Simulation summary

compound	symmetry	method	result	expt.
SrPbP₂Se₆	P1̄	r2SCAN+rVV10	net magnetization 0.0 μB per atom	-
Co₂As (dicobalt arsenide)	Amm2	r2SCAN meta-GGA	atomic volume 12 Å³ per atom	Co2As (P-62m): volume 12.40 Å³/atom (diffraction)
Ag2PbO2	C2/c	r2SCAN meta-GGA	density 8.54 g/cc; decomposition energy ΔE_d (compound minus competing phases) -11 meV per atom; cohesive energy 3.48 eV/atom	-
PtPb₃Bi	P4₂/mnm	r2SCAN+rVV10	net magnetization 0.0 μB per atom	-
NaMn₂CrO₆	C2/c	PBE+U	formation energy -2.0 eV/atom	-
GdAu2In7	I4/mmm	r2SCAN meta-GGA	formation energy -0.4 eV/atom	-
Na₂Ba₂OTe₂	Pccm	r2SCAN+rVV10	atomic volume 32 Å³ per atom	-
CaTe	Pm-3m	r2SCAN+rVV10	density 4.70 g/cc; decomposition energy ΔE_d (compound minus competing phases) 348 meV per atom; cohesive energy 3.94 eV/atom	CaTe (B1, Fm-3m): density 4.33 g/cm³; CaTe (Fm-3m): cohesive energy 662 kJ/mol, or 3.43 eV per atom (heats of formation)
LuAc₂ScO₆	P2₁/c	HSE06 hybrid DFT	formation energy -3.6 eV/atom	-
Sr2PaCmO6	P21/c	r2SCAN meta-GGA	atomic volume 16 Å³ per atom	-
Li₅Pt₂H₁₂	C2	r2SCAN meta-GGA	density 4.08 g/cc; decomposition energy ΔE_d (compound minus competing phases) 81 meV per atom; cohesive energy 2.85 eV/atom; N(E_F) 0.14 per eV per atom	-
wurtzite-stannite Cu2ZnGeS4	Pmn21	DD-r2SCANH with spin-orbit coupling	calculated band gap 1.9 eV	band gap 2.0 eV (orthorhombic)